{"compound": "Np2N2Se", "space_group": "#164", "method": "DFT-r2SCAN", "volume [Å³ per atom]": 17.8}
{"compound": "Bi2Rb3Br9", "space_group": "#14", "method": "r²SCAN+rVV10", "volume [Å³ per atom]": 36.5}
{"compound": "KTl3Se2O6", "space_group": "#12", "method": "DFT-r2SCAN", "volume [Å³ per atom]": 19.8}
{"compound": "Co11Tm3B4", "space_group": "#191", "method": "DFT-r2SCAN", "volume [Å³ per atom]": 11.5}
{"compound": "RuTi2Si2", "space_group": "#127", "method": "DFT-r2SCAN", "volume [Å³ per atom]": 14.5}
{"compound": "Ti3Ta3Si4", "space_group": "Amm2", "method": "DFT-r2SCAN", "volume [Å³ per atom]": 15.3}
{"compound": "InAg6Mg5", "space_group": "#71", "method": "DFT-r2SCAN", "volume [Å³ per atom]": 18.2}
{"compound": "Co3FeN", "space_group": "#221", "method": "DFT-r2SCAN", "volume [Å³ per atom]": 10.3}
{"compound": "Sn3InSe4", "space_group": "#123", "method": "r²SCAN+rVV10", "volume [Å³ per atom]": 26.3}
{"compound": "Fr2SeCl6", "space_group": "#225", "method": "r²SCAN+rVV10", "volume [Å³ per atom]": 30.9}
{"compound": "GaZn5Mg6", "space_group": "#65", "method": "DFT-r2SCAN", "volume [Å³ per atom]": 17.6}
{"compound": "Zr5Hf2Sc5", "space_group": "#2", "method": "DFT-r2SCAN", "volume [Å³ per atom]": 23.6}
{"compound": "Hf3C2", "space_group": "#166", "method": "DFT-r2SCAN", "volume [Å³ per atom]": 14.9}
{"compound": "HgIrAc2", "space_group": "#166", "method": "DFT-r2SCAN", "volume [Å³ per atom]": 33.2}
{"compound": "Zn7Au", "space_group": "#225", "method": "DFT-r2SCAN", "volume [Å³ per atom]": 14.6}
{"compound": "FeNbHf2", "space_group": "#123", "method": "DFT-r2SCAN", "volume [Å³ per atom]": 17.9}
{"compound": "SnUIn2Se4", "space_group": "#10", "method": "r²SCAN+rVV10", "volume [Å³ per atom]": 28.9}
{"compound": "Zn7AgY2", "space_group": "#115", "method": "DFT-r2SCAN", "volume [Å³ per atom]": 18.1}
{"compound": "CoNiP2", "space_group": "Pmc21", "method": "DFT-r2SCAN", "volume [Å³ per atom]": 11.8}
{"compound": "ordered SrTe0.25Se0.75", "space_group": "#13", "method": "r²SCAN+rVV10", "volume [Å³ per atom]": 32.0}
{"compound": "MnW2VB4", "space_group": "#25", "method": "DFT-r2SCAN", "volume [Å³ per atom]": 9.6}
{"compound": "TiNi2Pt8", "space_group": "C2/m", "method": "DFT-r2SCAN", "volume [Å³ per atom]": 14.5}
{"compound": "CoYH4", "space_group": "#63", "method": "DFT-r2SCAN", "volume [Å³ per atom]": 8.2}
{"compound": "CuAu5Zn8", "space_group": "I-4", "method": "DFT-r2SCAN", "volume [Å³ per atom]": 15.9}
{"compound": "Ce6Si4S17", "space_group": "#2", "method": "DFT-r2SCAN", "volume [Å³ per atom]": 23.8, "lab value": "volume 23.41 Å³/atom (diffraction)"}
{"compound": "FeC6O2N6H8", "space_group": "#12", "method": "r²SCAN+rVV10", "volume [Å³ per atom]": 10.5}
{"compound": "Pt4Ho3", "space_group": "#148", "method": "DFT-r2SCAN", "volume [Å³ per atom]": 20.0}
{"compound": "KLaPo2", "space_group": "R-3m", "method": "r²SCAN+rVV10", "volume [Å³ per atom]": 40.7}
{"compound": "Zn4Pt2La3", "space_group": "#12", "method": "DFT-r2SCAN", "volume [Å³ per atom]": 22.4}
{"compound": "InAuBa2", "space_group": "#123", "method": "DFT-r2SCAN", "volume [Å³ per atom]": 35.4}
{"compound": "AcTlCl4", "space_group": "#62", "method": "r²SCAN+rVV10", "volume [Å³ per atom]": 28.2}
{"compound": "TiBaS3", "space_group": "#9", "method": "DFT-r2SCAN", "volume [Å³ per atom]": 23.7, "lab value": "TiBaS3 (P63/mmc): volume 22.92 Å³/atom (diffraction)"}